First-principles data

| crystal | space group | case | theory | remark | result | expt. |
|---|---|---|---|---|---|---|
| epsilon-bismuth trioxide | Pccn, orthorhombic | -3% biaxial strain in the (100) plane | r2SCAN meta-GGA | - | lattice constant b 12.31 Å; lattice constant c 5.435 Å; density 8.718 g/cm³; mean distance to the nearest neighbour 2.110 Å; shortest distance from Bi to its first shell of neighbours 2.093 Å; longest distance from Bi to its first shell of neighbours 2.481 Å | Bi2O3 (Pccn): a = 4.955, b = 12.73, c = 5.585 Å (293 K, diffraction, on the paper's own axes); unstrained Bi2O3 (α, P21/c): density 9.4 g/cm³ (X-ray density) |
| Cd2SnPbPBi3 | P1, triclinic | on the lattice of Cd2SnPbPSb3 | r2SCAN meta-GGA | doubtful: the cells may differ in a second way, such as a distortion that only some of them made, so their differences needn't come from the stated change; without LO-TO splitting | highest zone-center phonon 315 cm⁻¹ | - |
| intermetallic SrPd2Au | R-3m, rhombohedral | - | rev-vdW-DF2 | doubtful: it includes the strain energy of another functional's geometry | formation energy -0.48 eV per atom | - |
| Li2O | Fm-3m | +3% uniaxial strain along [111] | PET-OMat-S (machine-learned potential) | - | mean lattice thermal conductivity at 300 K 15.96 W/(m K); lattice thermal conductivity across the c axis at 300 K 17.02 W/(m K); lattice thermal conductivity along the c axis at 300 K 13.84 W/(m K); mean lattice thermal conductivity at 300 K with a single isotope of each element 16.36 W/(m K) | - |
| zincblende zinc(II) sulfide | - | -1% uniaxial strain along [001] | SCAN+rVV10 | - | energy relative to the unstrained cell 0.420 meV/atom; uniaxial stress, positive in tension -0.706 GPa | - |
| Ge2N2S | I4/mmm, tetragonal | - | PET-OMAD-S (machine-learned potential) | doubtful: the cell is unstable against strain in DFT | elastic constant C11 166.9 GPa; elastic constant C12 182.2 GPa; elastic constant C13 45.56 GPa; elastic constant C33 293.1 GPa; elastic constant C44 29.11 GPa | - |
| intermetallic TaNb3V4Al4 | Pmm2, orthorhombic | +0.5% biaxial strain in the (001) plane | DFT (PBEsol) | - | density of states within about 0.4 eV of the Fermi level 0.880 states/eV per atom; energy relative to the unstrained cell 0.724 meV/atom; mean in-plane stress, positive in tension 1.435 GPa | - |
| intermetallic LaCo2NiCu2 | Cccm, orthorhombic | - | DFT (PBEsol) | - | magnetic moment 0.36 μB per atom | - |